First-principles data

Formula & Symmetry & System & Theory & Remark & Result & expt. \\
\hline
HfSnS$_{4}$ & P2$_{1}$/m, monoclinic & - & LDA & - & calculated band gap 1.07 eV & - \\
Mn$_{2}$CoSn & F$\bar{4}$3m, cubic & - & HSE06 & - & calculated band gap 0.00 eV & - \\
RuRh$_{4}$Pt$_{7}$ & P$\bar{3}$m1, trigonal & point defect Cu$_\text{Pt}$ (site 1 of 4), dopant: Cu, 14.3% & r²SCAN+rVV10 & - & density of states within about 0.4 eV of the Fermi level 1.390 states/eV per atom & - \\
In$_{2}$Ga$_{5}$P$_{2}$As$_{5}$ & Imm2, orthorhombic & neutral point defect P$_\text{As}$ (site 4 of 5), 28-site supercell, all Δμ = 0 relative to the elemental phases & r²SCAN & - & formation energy -0.06 eV & - \\
ZrMoCN & P3, trigonal & - & revTPSS & - & density of states within about 0.4 eV of the Fermi level 0.462 states/eV per atom & - \\
3R-AgAlO$_{2}$ & - & - & r²SCAN & - & volume 11.0 Å³ per atom & AgAlO2 (P63/mmc): volume 11.09 Å³/atom (diffraction) \\
Mg3PdZn & C2/m & (110) surface, 8.7 Å film & r²SCAN & doubtful & density of states within about 0.2 eV of the Fermi level 0.365 states/eV per atom & - \\
Ag$_{6}$GaSn & P4/mmm, tetragonal & point defect Pb$_\text{Ag}$ (next to 8 Ag and 4 Ga), on 1 of 24 sublattice sites & MACE-MPA-0 (machine-learned potential) & - & substitution energy 0.51 eV & - \\
AgPS & Pnma, orthorhombic & (100)-oriented surface, film thickness 5.9 Å & r²SCAN & - & electron affinity 4.62 eV & - \\
Ta$_{2}$Ru$_{3}$Al & P4/mmm, tetragonal & - & PET-MAD-S 1.6 (machine-learned potential) & - & volume 15.0 Å³ per atom & - \\
Y2Pt2In3 & C2/m & (110) surface, 11.9 Å film & r²SCAN+SOC & - & surface energy 1.27 J/m² & - \\
Cs2IrCl4Br2(100) & I4/mmm & d_slab = 3.7 Å & LDA & - & density of states within about 0.2 eV of the Fermi level 1.037 states/eV per atom; spin polarisation near the Fermi level -69.41 %; largest spin moment on one atom 0.561 μB & - \\
LaNiAu$_{2}$ & Cmcm, orthorhombic & (001)-oriented surface, film thickness 3.7 Å & vdW-DF-C09 & - & density of states within about 0.2 eV of the Fermi level 0.783 states/eV per atom & - \\
Ti$_{2}$Co & I4/mmm, tetragonal & (100)-oriented surface, film thickness 11.8 Å & r²SCAN & - & net magnetic moment 0.36 μB per atom & - \\
Sc$_{3}$P$_{2}$ & Pnma, orthorhombic & point defect As$_\text{P}$ (7-fold site), on 1 of 16 sublattice sites & r²SCAN & - & substitution energy 0.32 eV & - \\
Y$_{5}$SiSe$_{5}$ & C2/m, monoclinic & (100)-oriented surface, film thickness 12.1 Å & HISS & doubtful: it includes the strain energy of another functional's geometry & surface energy 1.29 J/m² & - \\